Simulation summary

When ordered Sn0.5Ge0.5 (#156) (-2.4% uniaxial strain parallel to [0001]) is calculated with GFN1-xTB (tight binding), the cell volume per atom is 28 A^3/atom.
When NbSnO4 (#65) (under 6 GPa pressure) is calculated with PBEsol, the maximum first-shell Nb–neighbour separation r_max is 2.057 angstrom and the volumetric strain is -2.869 %.
We ran PBEsol on Cs2NiO2 (#139) ((001) biaxial strain, ε = -1.6%) and found that its largest atomic spin magnetic moment is 1.180 Bohr magnetons, its strain energy is 1.954 meV/atom and its average in-plane stress (tensile positive) is -0.690 GPa.
When P (Cmce) (+1.6% biaxial strain in the (010) plane) is calculated with PBE+D3(BJ), the density of electronic states g(E) within roughly 0.2 eV on either side of the Fermi level is 0.040 states/eV per atom, the strain energy is 4.470 meV/atom and the average in-plane stress (tensile positive) is 2.529 GPa.
We ran Tersoff (force field) on ordered Ge0.3Si0.7 (#8) (under uniaxial strain of +2.4% in the [100] direction, other dimensions fixed) and found that its strain energy is 6.461 meV/atom and its uniaxial stress (+ tensile, − compressive) is 4.083 GPa.
We ran PBEsol+D3 on indium(II) telluride-II (under 4 GPa pressure) and found that its cell volume per atom is 27 A^3/atom. Experimentally, InTe (Fm-3m) at ambient pressure has a volume of 29.22 Å³/atom (diffraction).
We ran rigid-ion Morse (force field) on ordered Ba0.5Sr0.5TiO3 (#225) (-3% uniaxial strain parallel to [111]) (remark: without LO-TO splitting) and found that its maximum zone-center phonon frequency (no LO-TO splitting) is 837 cm⁻¹.
When a two-dimensional crystal of zirconium disulphide (ZrS2) (uniaxially strained by +1% along a shortest lattice vector) is calculated with HSE06, the ionization energy is 7.1 eV.
We ran PBEsol on La2NiAlO6 (#123) and found that its magnetization M is 0.0 μB/atom.
We ran PBE on ordered Sc0.8In0.2N (#139) ((001) biaxial strain, ε = +1.5%) and found that its calculated Eg (direct) is 0.267 eV.
When a sheet of CdTeMoO6 (+1% biaxial strain in its plane) is calculated with PBE, the calculated Eg is 3.2 eV.
When indium monoarsenide (InAs) (+2% uniaxial strain parallel to [111]) is calculated with GFN1-xTB (tight binding) (remark: without LO-TO splitting), the maximum zone-center phonon frequency (no LO-TO splitting) is 226 cm⁻¹. When unstrained InAs (zinc blende, F-43m) is measured, the highest zone-centre phonon is 217.3 cm⁻¹ (300 K, Raman).
When Fe5Mn3 (#229) is calculated with SCAN (remark: doubtful: it includes the strain energy of another functional's geometry), the formation energy per atom is 0.2 eV atom⁻¹.
When cadmium thioindate (CdIn2S4) (#227) is calculated with LDA, the reciprocal of the direction-averaged inverse hole effective mass is 0.899 m₀. When it is measured, the hole mass is 0.3 m_e.
When rutile-type vanadium difluoride is calculated with TPSS, the magnetization M is 1.0 μB/atom.
When ordered Sn0.5Si0.5O2 (#5) (+1.6% uniaxial strain parallel to [010]) is calculated with LDA, the electron effective mass is 0.72 m₀.
When InGaSb2 (Cm) (+2.4% biaxial strain in the (100) plane, other dimensions held) is calculated with PBEsol, the strain energy is 11.77 meV/atom and the average in-plane stress (tensile positive) is 2.427 GPa.
When ordered In0.5Ga0.5N (#115) (under biaxial strain of -3% in the (001) plane, other dimensions fixed) is calculated with PBEsol, the strain energy is 28.56 meV/atom and the average in-plane stress (tensile positive) is -11.85 GPa.
When ZrTi3O8 (Immm) (+2% biaxial strain in the (001) plane) is calculated with r2SCAN (remark: doubtful), the electron effective mass is 1.11 m₀.
When NaY2FeO6 (#148) is calculated with HSE06, the largest atomic spin magnetic moment is 2.689 Bohr magnetons.
When PtFe (#221) is calculated with r2SCAN+rVV10 (remark: not the ground state), the cell volume per atom is 14 A^3/atom. Measurements on PtFe (P4/mmm) find a volume of 13.70 Å³/atom (diffraction).
We ran AM05 on hexagonal niobium disilicide (+3% uniaxial strain parallel to [1-100]) and found that its density of electronic states g(E) within roughly 0.2 eV on either side of the Fermi level is 0.378 states/eV per atom.
We ran PBEsol on Zn2Hg2SeTe3 (Pm) and found that its ⟨dNN⟩ (Zn site, 4-fold coordination) is 2.627 angstrom.
When Co3PdB2 (#42) (under uniaxial strain of +3% in the [001] direction, other dimensions fixed) is calculated with PBEsol, the calculated Eg is 0.0 eV.
When ordered Mg0.5Zn0.5S0.5Se0.5 (#156) is calculated with MACE-MPA-0 (machine-learned potential), the formation energy per atom is -1.1 eV atom⁻¹.
When AlB3P4 (#44) is calculated with PBE+D3(BJ), the formation energy per atom is 0.3 eV atom⁻¹.
When ordered Ga0.25Al0.75P0.25Sb0.25As0.5 (#38) ((001) biaxial strain, ε = +3.6%) is calculated with PBE, the maximum first-shell Al–neighbour separation r_max is 2.660 angstrom and the out-of-plane strain ε⊥ for the (001) orientation is -3.460 %.
We ran PET-OMat-S (machine-learned potential) on zinc monoselenide (ZnSe) (remark: without LO-TO splitting) and found that its maximum zone-center phonon frequency (no LO-TO splitting) is 195 cm⁻¹. As measured, ZnSe (F-43m) has a highest zone-centre phonon of 205 cm⁻¹ (zinc blende, powder, 300 K, Raman scattering).
We ran PBE on YScN2 (#123) (remark: without LO-TO splitting) and found that its maximum zone-center phonon frequency (no LO-TO splitting) is 514 cm⁻¹.
When ordered Ge0.125Si0.875 (#146) ((0001) biaxial strain, ε = -1%) is calculated with Tersoff (force field), the strain energy is 1.882 meV/atom and the average in-plane stress (tensile positive) is -1.623 GPa.
When ordered Ta0.75Nb0.25O2 (#10) is calculated with r2SCAN, the density of electronic states g(E) within roughly 0.4 eV on either side of the Fermi level is 0.388 states/eV per atom.
We ran PET-OMat-S (machine-learned potential) on Zr2AgC (#194) ((0001) biaxial strain, ε = +0.5%) and found that its strain energy is 0.567 meV/atom and its average in-plane stress (tensile positive) is 1.037 GPa.